Computed values

ordered Sc₀.₃₇₅In₀.₁₂₅Al₀.₅N in Cm, no. 8, substitutional Sn impurity at the Al site (site 4 of 4), substitution level 1/8; optB88-vdW (remark: doubtful: it includes the strain energy of another functional's geometry); energy of substitution: 4.28 eV
La3Se2S in P-3m1, I substituting for S, 1 in 4; DFT (r2SCAN); energy of substitution: 2.68 eV
Hf₄VC₅, (001) surface slab, roughly 11 Å in thickness, corresponding to a {100} face of the cubic parent; DFT-PBEsol; work function Φ: 4.00 eV
ordered Na₀.₅Li₀.₅TaS₂ in P3̄m1, no. 164; DFT (r2SCAN); E_form: -1.43 eV atom⁻¹
Rb2Ag4S3 in C2/m; DFT (r2SCAN); unit-cell parameter a: 18.09 Å; b lattice parameter: 4.298 Å; lattice parameter c: 11.86 Å; vs experiment: a = 17.88, b = 4.331, c = 11.849 Å (powder, Guinier X-ray diffraction, on the paper's own axes)
Ag3BiSe4 in Pmn21, As substituting for Se (site 1 of 3), 1 in 16; DFT (r2SCAN); energy of substitution: 0.95 eV
Hf₂V₃Rh in R3̄m, no. 166, neutral Hf antisite on the vanadium site, 24 atoms per supercell; hybrid DFT (HSE06); density of states within about 0.4 eV of the Fermi energy: 0.523 states/eV per atom
Nb₅S₄(101) in I4/m, no. 87, 12.5 Å thick film; AM05; computed E_g: 0.00 eV